Calculated properties

formula & space group & functional & result & observed \\
\hline
intermetallic La$_{3}$Ga$_{2}$Al$_{4}$ & C2/m & DFT-r2SCAN & electronic DOS at the Fermi energy 0.50 per eV per atom & - \\
Ca2Ir3AlSi4 & P-4m2 & DFT-HSE06 & computed band gap 0.00 eV & - \\
intermetallic Ti$_{2}$RhIr$_{5}$ & Pbam & DFT-r2SCAN & L* 83; CIELAB a* -1; b* value -4; CIELAB chroma C* 4 & - \\
CsCdIBr2 & P21/m & r²SCAN+rVV10 shifted to the HSE06 gap & direct absorption onset at α = 1 μm⁻¹ 4.03 eV; computed blueshift of the absorption onset from the bandgap 0.03 eV; direct absorption onset at α = 10 μm⁻¹ 4.67 eV; direct absorption coefficient at 589 nm 0.00 per μm; ideal PCE at 0.5 μm absorber thickness (direct transitions only) 0.0 % & - \\
BaTi$_{2}$O$_{5}$ (barium titanium oxide) & C2/m & DFT-HSE06 & computed band gap 3.38 eV & BaTi2O5 (C2): optical gap = 3.4 eV (roughly, at an unstated temperature, from the optical absorption edge, on a single crystal) \\
BaAg$_{3}$S$_{3}$ (barium silver sulfide) & P6$_{3}$/m & r²SCAN+rVV10 & bare Drude plasma energy 2.10 eV; lowest unscreened intraband plasma energy over electric-field directions 1.10 eV; lowest volume plasmon energy E$_{p}$ 1.71 eV; spectral width of the transmission window above the plasmon 1.61 eV; solar absorptance at zero transmittance 73 %; T$_{lum}$ (film thickness 10 nm) 93 % & - \\
intermetallic Y$_{5}$Co$_{2}$Ir & I4/mcm & DFT-r2SCAN & mean atomic volume 22.9 Å3/atom & - \\
LaFeP (lanthanum iron phosphide) & P4/nmm & r²SCAN+rVV10 & La 5d projected DOS at the Fermi level (states/eV per La atom) 0.30; La 4f projected DOS at the Fermi level (states/eV per La atom) 0.028; Fe 3d projected DOS at the Fermi level (states/eV per Fe atom) 0.26; P 3p projected DOS at the Fermi level (states/eV per P atom) 0.041 & - \\
ordered Cd$_{0.75}$Zn$_{0.25}$O & Cmmm & DFT-r2SCAN & B/G 2.77; longitudinal wave speed c$_{L}$ 5.15 km s⁻¹; transverse sound velocity 2.54 km s⁻¹; average elastic wave velocity v$_{m}$ 2.85 km s⁻¹; characteristic Debye temperature Θ 368 K; glass limit of κ$_{lat}$ 1.1 W m⁻¹ K⁻¹ & - \\
intermetallic VMoRh$_{6}$ & P4/mmm & DFT-r2SCAN & mean atomic volume 13.8 Å3/atom & - \\
Rb3Bi2UTe6 & C2/m, monoclinic & r²SCAN+rVV10 & heat of formation -0.90 eV atom⁻¹ & - \\
Cs2PbCdF6 & Fm-3m & DFT-r2SCAN & per-atom electron population of the occupied Cd(4d) states 9.9; occupied Cd 4d band center relative to the valence band maximum -6.13 eV; per-atom electron population of the occupied F(2p) states 5.7; occupied F 2p band center relative to the valence band maximum -2.87 eV & - \\